DFT-r2SCAN predicts that B8LuTa2W (space group P6/mmm) has a compression modulus of 280 GPa.
DFT-r2SCAN gives Fe2P2Pr (space group I4/mmm) a compression modulus of 96 GPa.
r2SCAN+rVV10 predicts that Lu2MgSe4 (space group C2/m) has a compression modulus of 54 GPa.
DFT-r2SCAN gives Ti2V2Mo5C9 (space group P-6m2) a compression modulus of 327 GPa.
DFT-r2SCAN predicts that Ga4Ni3Pt (space group R3) has a compression modulus of 169 GPa.
r2SCAN+rVV10 gives red bronze KMo3O9 (space group C2/m) a compression modulus of 55 GPa.
r2SCAN+rVV10 predicts that BeLi2O2 (space group Amm2) has a compression modulus of 96 GPa.
DFT-r2SCAN gives LiRhSi (space group Pnma) a compression modulus of 114 GPa.
DFT-PBE predicts that rutile chromium dioxide (space group P4_2/mnm) has a compression modulus of 233 GPa. As measured, CrO2 (P42/mnm) has a bulk modulus of 235 GPa (powder, high-pressure X-ray diffraction).
r2SCAN+rVV10 predicts that H6ScTh2 (space group P-3m1) has a compression modulus of 90 GPa.
DFT-r2SCAN predicts that B4Eu2Rh5 (space group Fmmm) has a compression modulus of 176 GPa.
DFT-PBE predicts that Ga3NbSc2Zr2 (space group I4/m) has a compression modulus of 103 GPa.
DFT-r2SCAN predicts that LuZn3 (space group Cmcm) has a compression modulus of 86 GPa.
DFT-r2SCAN gives Cu4LaZn (space group P-6m2) a compression modulus of 102 GPa.
r2SCAN+rVV10 gives CdF6Pt (space group R-3) a compression modulus of 44 GPa.
DFT-r2SCAN gives Al3LiN2O2 (space group P-3m1) a compression modulus of 157 GPa.
DFT-r2SCAN predicts that AuBaGdSe3 (space group Cmcm) has a compression modulus of 49 GPa.
r2SCAN+rVV10 predicts that NaAlS2 (space group I-42d) has a compression modulus of 40 GPa.
r2SCAN+rVV10 predicts that diiodine pentoxide (I2O5) (space group P2_1/c) has a compression modulus of 32 GPa.
DFT-PBE predicts that copper(II) tantalate (CuTa2O6) (space group Immm) has a compression modulus of 182 GPa.
DFT-PBE predicts that V5C2H4 (space group I4/mmm) has a compression modulus of 217 GPa.
r2SCAN+rVV10 gives Cs2F4Pd (space group P4_2/mnm) a compression modulus of 21 GPa.
DFT-PBE gives B2NiV (space group Pnma) a compression modulus of 260 GPa.
r2SCAN+rVV10 gives Ag3NaS2 (space group C2/m) a compression modulus of 35 GPa.
DFT-PBE gives HgNa2O2 (space group I4/mmm) a compression modulus of 42 GPa.
DFT-r2SCAN predicts that BaMg2Sb2 (space group P-3m1) has a compression modulus of 40 GPa.
DFT-r2SCAN predicts that hexagonal AgCl6CrCs2 has a compression modulus of 24 GPa.
DFT-PBE predicts that LaPd2Cu (space group Cmcm) has a compression modulus of 95 GPa.
r2SCAN+rVV10 predicts that N2SZr2 (space group P-3m1) has a compression modulus of 172 GPa.
DFT-r2SCAN predicts that BBeLa (space group P6_3/mmc) has a compression modulus of 82 GPa.
r2SCAN+rVV10 gives C8CsP (space group Pnma) a compression modulus of 46 GPa.
DFT-r2SCAN predicts that FInYb3 (space group Pm-3m) has a compression modulus of 46 GPa.